## α-gallium nitride, strained +2.25% in shear between [11̄00] and [112̄0]
PBEsol+D4 results
remark: without LO-TO splitting
highest zone-center phonon frequency: 693 cm⁻¹
experimental value: unstrained GaN (P63mc): highest zone-centre phonon = 692 cm⁻¹ (300 K, inelastic x-ray scattering)